Simulation summary

formula  space group  case  functional  remark  result  observed
Cd5 S1 Se5 Zn1  R3  -  PET-MAD-S 1.6 (machine-learned potential)  -  formation energy -0.79 eV/atom  -
C5 Mo2 Si2 Ti1  R3m  (0001) plane strained biaxially by +1%  r²SCAN  -  lattice strain Δd/d_0 of the (0001) planes -0.669 %  -
Al1 Mg2 Zn3  R-3m  -  N12  -  electronic DOS in a window of about ±0.2 eV centered on the Fermi energy 0.322 states/eV per atom  -
Ca1 Cs1 I6 La1  P312  -  PBEsol  -  bulk modulus K 6 GPa  -
Hg2 Pb1 S4 Zn1  R3m  -  PBEsol+D3(BJ)  -  volume 25.2 A^3/atom  -
Mg3AlGaSe6  R3m  -  r²SCAN+D3(BJ)  -  volume 24.1 A^3/atom  -
CoCN2  P63/mmc  -  r²SCAN  without LO-TO splitting  highest Γ-point phonon frequency 1990 cm⁻¹  -
lanthanum(III) selenide  P21/m  -  HISS  -  calculated E_g 2.49 eV  La2Se3 (I-43d): band gap = 2.3 eV
Sr2ZnPBi  P21/m  -  HSE06  -  calculated E_g 0.85 eV  -
trigonal selenium  -  (0001) plane strained biaxially by +3%  rev-vdW-DF2  without LO-TO splitting  highest Γ-point phonon frequency 202 cm⁻¹  unstrained Se (trigonal, P3121): highest zone-centre phonon = 233 cm⁻¹ (vibrational spectroscopy)
aluminum vanadate  P2/c  -  r²SCAN  -  total (electronic + ionic) dielectric constant 31.8  -
YSc4AlN6  P-3m1  -  LDA  -  lowest zone-center optical phonon frequency (negative if imaginary) 111.3 cm⁻¹  -
Zn2VO4  Fd-3m  -  AM05  -  highest spin moment of any atom 0.969 μ_B  -
C1 N2 Nb6  P-31m  -  PBEsol  -  volume 13.4 A^3/atom  -
As4 Be1 Cu1 Ge2  I-42m  -  HSE06  -  formation energy -0.09 eV/atom  -
Cd1 Pb4 S1 Se4  I-4m2  -  HSE06  -  volume 36.9 A^3/atom  -
delafossite YCuO2  R-3m  +3% [11-20]/[1-100] shear strain  r²SCAN  -  calculated smallest direct gap 2.978 eV  -
arsenic nitride  Cm  -  rev-vdW-DF2  doubtful  c 9.093 Å  -
Au4 Mo1  R-3m  -  r²SCAN  -  volume 17.1 A^3/atom  -
N1 Ti4  Pm-3m  -  WC  -  formation energy -0.84 eV/atom  -
Al8 Co1 Fe1 Mn2  I4/mmm  -  AM05  -  electronic DOS in a window of about ±0.4 eV centered on the Fermi energy 0.572 states/eV per atom; spin polarization P close to the Fermi level -27.54 %; highest spin moment of any atom 0.965 μ_B  -
Ga1 Li1 Pd1 Ti1  F-43m  -  HSE06  -  calculated E_g 1.14 eV  -
Lu2 Ni3 Ru1  R-3m  -  PBEsol  -  electronic DOS in a window of about ±0.2 eV centered on the Fermi energy 0.936 states/eV per atom  -
FeNi5  P-62m  -  PBEsol  -  electronic DOS in a window of about ±0.2 eV centered on the Fermi energy 1.052 states/eV per atom; spin polarization P close to the Fermi level -68.92 %; modulus of rigidity (Hill average) 95.34 GPa; VRH Young's modulus 250.7 GPa; elastic stiffness c11 367.5 GPa; elastic stiffness c12 173.8 GPa  -